Simulation summary

hybrid DFT (HSE06) predicts that Na₃LaBr₆ (space group No. 148) has a computed direct gap Eg^dir of 5.83 eV. DFT (r2SCAN) gives PdAu₃Sn₆ (space group No. 156) an atomic volume of 23.6 Å³/atom. DFT-PBE gives double perovskite Ca₂InTaO₆ a computed bandgap energy of 3.85 eV. r2SCAN+U predicts that CaFe₂TeF₄ (space group No. 166) has an atomic volume of 15.1 Å³/atom. DFT (r2SCAN) predicts that TlV₂S₄ (space group No. 44) has a total magnetic moment per atom of 0.00 Bohr magnetons per atom. r2SCAN+rVV10 gives CsBO2 (space group Cmc21) an atomic volume of 17.8 Å³/atom. As measured, CsBO2 (R-3c) has a volume of 18.71 Å³/atom (diffraction). r2SCAN+rVV10 predicts that WBr₂F (space group No. 12) has a ΔHf of -1.12 eV atom⁻¹. DFT-PBE gives HfGeTe (space group No. 129) a ΔHf of -0.67 eV atom⁻¹. r2SCAN+rVV10 gives Bi₂O₂Se (space group No. 62) a density ρ of 8.87 g cm⁻³, an energy relative to competing phases of 99 meV/atom and an E_coh per atom of 3.72 eV atom⁻¹. DFT (r2SCAN) gives BaZnO₂ (space group No. 194) an atomic volume of 21.5 Å³/atom. Experiment gives BaZnO2 (P3121) a volume of 17.00 Å³/atom (diffraction). DFT (r2SCAN) gives Li₂SiS₃ (space group No. 36) a high-frequency dielectric constant ε∞ (r2SCAN) of 4.09. DFT (r2SCAN) predicts that HfTi₇C (space group No. 156) has a total magnetic moment per atom of 0.00 Bohr magnetons per atom. r2SCAN+rVV10 predicts that AcB₂Cl (space group No. 71) has an atomic volume of 18.1 Å³/atom. DFT (r2SCAN) predicts that Na₂Fe₃O₆ (space group No. 12) has an atomic volume of 11.3 Å³/atom. r2SCAN+D4 gives Pt₂GaI₅Cl₂ (space group No. 80) a total magnetic moment per atom of 0.00 Bohr magnetons per atom. DFT (r2SCAN) gives LaPdGa (space group No. 62) an atomic volume of 21.7 Å³/atom.